Simulation summary

compound, space group, case, expt., theory, remark, result
"NV⁻ in diamond with back Si+Si+Si, 1.1% ¹³C and 4.7% ²⁹Si", -, -, -, "Our DFT code (PBE, 216 sites) and PyCCE", -, number of nuclear memories per center 0.448; spin dephasing time T_2* 1.32 µs; spin coherence time T_2 0.902 ms
technetium nickel germanide (TcNi3Ge4), "Pm, no. 6", -, -, DFT-r2SCAN, -, magnetization M 0.00 μB per atom
LiRhF4, P21/c, -, -, "r²SCAN, with faces that PET-OMat relaxed and DFT didn't", -, "E_f of a 5 nm particle (ML-relaxed slabs, no DFT relaxation) -2.218 eV/atom"
ScBO3, "C2/c, no. 15", -, -, DFT-r2SCAN, -, hole self-trapping energy 0.84 eV; hole polaron level above the VBM 2.63 eV
Y2PoO2, "C2/c, no. 15", -, -, DFT-HSE06, -, calculated energy gap 1.74 eV
BaCuB2O5, C2, -, -, DFT-r2SCAN, the magnetic order is undecided, largest atomic magnetic moment 0.67 μB; volume magnetization μ_0M 0.10 T; energy of the lowest non-ferromagnetic order relative to the ferromagnetic state 0.0 meV per magnetic atom
alpha-Cs2MoO4, Pnma, -, -, DFT-r2SCAN, -, magnetization M 0.00 μB per atom
pyrochlore Lu2Ge2O7, -, -, -, DFT (LDA), -, magnetization M 0.00 μB per atom
CdAl2PoTe3, "Cm, no. 8", -, -, r²SCAN with spin-orbit coupling, -, r²SCAN band gap including spin–orbit coupling 1.29 eV
"10 µm of 3C-GaP, doped to 1e16 cm⁻³", -, -, -, VASP (PBE), -, voltage at breakdown 84.0 V; peak electric field at breakdown 0.493 MV/cm; v_drift of electrons at breakdown 0.714 10⁷ cm/s; hole impact ionization threshold energy 2.56 eV
magnesium copper arsenide (MgCuAs), "P4/nmm, no. 129", -, -, DFT-r2SCAN, -, calculated energy gap 0.12 eV
YThAu2, Amm2, -, -, DFT-r2SCAN, -, crystallographic density D_x 11.76 g/cm³; cohesive energy E_c 5.05 eV/atom; Fermi-level density of states 0.66 per eV per atom
"Si, doped with 10^18.9 cm⁻³ B, grown at 1050 °C", -, -, -, "HSE with exchange set by host (25% Si, 33% Ge)", "in holes, at the solubility limit", doping limit in cm⁻³ (log10) 19.38
Dy-Pt-Sn compound DyPtSn, "P-62m, no. 189", -, -, DFT-r2SCAN, -, crystallographic density D_x 12.25 g/cm³; signed distance to the hull of all other phases (positive above) -153 meV atom⁻¹; Fermi-level density of states 0.28 per eV per atom
EuO(OH), "P21/m, no. 11", -, -, DFT-r2SCAN, -, crystallographic density D_x 6.49 g/cm³; signed distance to the hull of all other phases (positive above) -27 meV atom⁻¹; cohesive energy E_c 4.95 eV/atom
Li-Ca-Cu compound Li2CaCu3, "P6/mmm, no. 191", (20-21) surface plane, -, DFT-r2SCAN, -, surface energy γ 0.72 J/m2
"GaSe:Cd ([Cd] = 10^18 cm⁻³, growth temperature 900 °C, anion share 0.77)", -, -, -, VASP (PBEsol with hybrid band edges), -, log10 hole carrier concentration (cm-3) 16.13; thermodynamic supersaturation -0.139 eV
NdCrO4, I41/amd, -, "ordered moment = 0.66 μB (for Cr, 2 K, powder neutron diffraction)", DFT-PBEsol, 4f moments left out; the magnetic order is undecided, largest atomic magnetic moment 0.72 μB; volume magnetization μ_0M 0.14 T; unsigned degree of spin polarisation at E_F 100 %; energy of the lowest non-ferromagnetic order relative to the ferromagnetic state 1 meV per magnetic atom
cubic MgZrF6, -, -, -, "a hybrid's calculation of manganese's light (HSE06 ΔSCF on r²SCAN+U's structure, scaled to measurement)", -, emission energy E_em of Mn²⁺ 2.16 eV
Nd2Ti2O7 pyrochlore, -, -, -, DFT-HSE06, 4f levels left out, calculated energy gap 4.47 eV
Th-Au-Sn compound ThAu2Sn, "Fm-3m, no. 225", -, -, DFT-PBE, -, crystallographic density D_x 13.22 g/cm³; signed distance to the hull of all other phases (positive above) -58 meV atom⁻¹; cohesive energy E_c 4.54 eV/atom; Fermi-level density of states 0.35 per eV per atom
BaPtGe, P213, -, -, r²SCAN+rVV10, -, calculated energy gap 0.00 eV
lanthanum terbium nickel silicide (LaTbNi2Si4), "Amm2, no. 38", -, -, DFT-r2SCAN, -, crystallographic density D_x 6.37 g/cm³; signed distance to the hull of all other phases (positive above) 60 meV atom⁻¹; Fermi-level density of states 0.48 per eV per atom
"ZnTe with 11% ZnSe, doped with 10^17.3 cm⁻³ As, grown at 800 °C with anion share 0.5", -, -, -, VASP (PBEsol with hybrid band edges), -, log10 hole carrier concentration (cm-3) 17.10; acceptor transition level relative to the VBM 0.0900 eV; log₁₀(solubility/cm⁻³) 18.54; thermodynamic supersaturation -0.503 eV
calcium aluminum silicide (CaAl2Si2), "P-3m1, no. 164", (10-11) surface plane, -, DFT-PBE, -, surface energy γ 0.61 J/m2
PrBS3, "Pna21, no. 33", -, -, DFT-r2SCAN, -, crystallographic density D_x 3.95 g/cm³; signed distance to the hull of all other phases (positive above) -38 meV atom⁻¹
Zn2Al2S5, C2, P on S's site, -, "r²SCAN+rVV10, against HSE06's band edges", -, "E_C − E_D 4.05 eV; dopant acceptor ionisation energy (E_a − E_v) 0.98 eV; deepest defect transition level, from the nearer of the VBM and CBM 0.98 eV"
Si–O–Si(O)(O) dimer capped with H2N (left) and CH3 (right) at +0.5% applied strain, -, -, -, DFT-PBE, -, destabilization energy from strain and crowding 0.49 eV per dimer; ionization energy 3.89 eV
KPtSb, P63/mmc, (0001) surface, -, DFT-PBE, -, WF 1.84 eV
antiperovskite Ni3ZnC, -, -, -, r²SCAN+rVV10, -, cell volume per atom 10.3 A^3/atom
Li2SO4, "I-42m, no. 121", -, Li2SO4 (P21/c): density = 2.22 g/cm³ (298 K), DFT-r2SCAN, -, crystallographic density D_x 2.28 g/cm³; signed distance to the hull of all other phases (positive above) 8 meV atom⁻¹; cohesive energy E_c 4.53 eV/atom
BaCa(NO3)4, "I-4, no. 82", -, -, DFT-r2SCAN, -, magnetization M 0.00 μB per atom